{"compound": "Au1 Ba1 Ga2 Ge1", "space_group": "I4mm", "system": "neutral Ba vacancy defect", "method": "r²SCAN with the RPA's correction", "vacancy formation energy for the most electropositive element with RPA correction [eV]": 3.94}
{"compound": "orthorhombic ZnGeN2", "space_group": "Pna21", "experiment": "band gap 3.4 eV (beta-NaFeO2-type orthorhombic, powder, UV-vis diffuse reflectance)", "method": "HSE06", "theoretical direct band gap [eV]": 3.25}
{"compound": "Sc3Zr2N4", "space_group": "R-3m", "method": "r2SCAN", "V/N [Å³/atom]": 13}
{"compound": "Cu3 Ho3 Sb4", "space_group": "I-43d", "method": "r2SCAN", "E_form [eV per atom]": -0.8}
{"compound": "B1 Mg1 O3 Rb1", "space_group": "P213", "method": "r2SCAN", "incompressibility [GPa]": 62}
{"compound": "Mo2Ir2PtB5", "space_group": "Amm2", "method": "r2SCAN", "mass per unit volume [g/cm³]": 12.58, "energy relative to competing phases [meV/atom]": 217, "cohesive energy [eV per atom]": 6.39, "N(EF) [per eV per atom]": 0.30}
{"compound": "brownmillerite-type Ca2MnGaO5", "space_group": "Ima2", "method": "r2SCAN", "incompressibility [GPa]": 140}
{"compound": "W3B2", "space_group": "Cmmm", "method": "PBEsol", "V/N [Å³/atom]": 11}
{"compound": "ilmenite-type zinc metagermanate", "space_group": "R-3", "method": "PBE0", "E_form [eV per atom]": -1.6}
{"compound": "SnSb2O6", "space_group": "Pnma", "system": "no spin", "method": "r2SCAN", "theoretical electronic band gap [eV]": 1.8}
{"compound": "La3B2N3", "space_group": "P2/m", "method": "r2SCAN", "V/N [Å³/atom]": 16}
{"compound": "Ti2PbC", "space_group": "P63/mmc", "method": "r²SCAN+rVV10", "E_form [eV per atom]": -0.7}
{"compound": "digallium tritelluride (Ga2Te3)", "space_group": "Cc", "method": "r²SCAN+rVV10", "incompressibility [GPa]": 30}
{"compound": "O12 Ru3 Sr4 Zr1", "space_group": "C2/m", "method": "r2SCAN", "incompressibility [GPa]": 132}
{"compound": "VMn2NiP2", "space_group": "Pmc21", "method": "r2SCAN", "V/N [Å³/atom]": 12}
{"compound": "3C-SiC", "space_group": "F-43m", "experiment": "electron mass 0.32 m_e (3C, conductivity)", "method": "r²SCAN, without spin-orbit coupling, over all directions", "electron effective mass m* [m0]": 0.30}
{"compound": "(010) Ba3 O9 Sb2 Sr1 surface", "space_group": "P-1", "method": "r2SCAN", "specific surface energy [J m⁻²]": 1.0}
{"compound": "Ga1 Po31 Tb32", "space_group": "Pm-3m", "method": "r²SCAN+rVV10", "V/N [Å³/atom]": 31}
{"compound": "Cu1 Sb2 Y1", "space_group": "P4/nmm", "method": "r²SCAN+rVV10", "mass per unit volume [g/cm³]": 7.30, "energy relative to competing phases [meV/atom]": -6, "cohesive energy [eV per atom]": 4.23, "N(EF) [per eV per atom]": 0.30}
{"compound": "Cd3 O2 S1", "space_group": "Cc", "method": "r²SCAN+rVV10", "mass per unit volume [g/cm³]": 5.99, "energy relative to competing phases [meV/atom]": 109, "cohesive energy [eV per atom]": 3.16}
{"compound": "Ga2 N2 Ta1 Ti3", "space_group": "P3m1", "method": "r2SCAN", "E_form [eV per atom]": -1.2}
{"compound": "LN-type zinc metastannate", "method": "r²SCAN+rVV10", "V/N [Å³/atom]": 11}
{"compound": "Be1 Nb1", "space_group": "Pm-3m", "method": "r²SCAN+rVV10", "V/N [Å³/atom]": 13}
{"compound": "As32 Be15 Ga1 Si16", "space_group": "I-4", "method": "r²SCANh", "E_form [eV per atom]": -0.3}
{"compound": "As2 Co2 La1", "space_group": "I4/mmm", "method": "r2SCAN", "Wulff shape elongation": 1, "Wulff shape flatness": 1.57, "Wulff-shape surface energy Σγ_hkl A_hkl/ΣA_hkl [J m⁻²]": 0.86, "E_form (5 nm NP) [eV per atom]": -0.628, "sphericity of the Wulff shape": 0.85}
{"compound": "(130) Au1 Hf3 N1 surface", "space_group": "Cmcm", "method": "r2SCAN", "work function φ [eV]": 3.9}
{"compound": "LaScPt", "space_group": "P4/nmm", "system": "(111) surface", "method": "r²SCAN+rVV10", "work function φ [eV]": 3.4}
{"compound": "(10-10) ordered MgTe0.8Se0.2 surface", "space_group": "P3m1", "method": "r²SCAN+rVV10", "IE (semilocal DFT) [eV]": 6.05, "χ (semilocal DFT) [eV]": 3.61}
{"compound": "Mo7 Sb1 W24", "space_group": "Fm-3m", "method": "r2SCAN", "mass per unit volume [g/cm³]": 16.94, "cohesive energy [eV per atom]": 7.23, "N(EF) [per eV per atom]": 0.34}
{"compound": "CsBiO2", "space_group": "C2/c", "method": "an optimally tuned hybrid (PBE-based, with a spin-orbit correction)", "theoretical Eg^dir − Eg (optimally tuned hybrid) [eV]": 0.01}
{"compound": "delafossite cuprous ferrite", "space_group": "R-3m", "method": "r²SCAN+U+rVV10, with faces that a learned potential relaxed and DFT didn't", "formation energy of a 5 nm nanoparticle from MLIP-relaxed slabs (no DFT relaxation) [eV per atom]": -1.172}
{"compound": "RbPbBr3", "space_group": "Pnma", "method": "the study of doping limits (r²SCAN+rVV10, against HSE06's band edges)", "p-type doping limit relative to the valence band maximum [eV]": 0.02}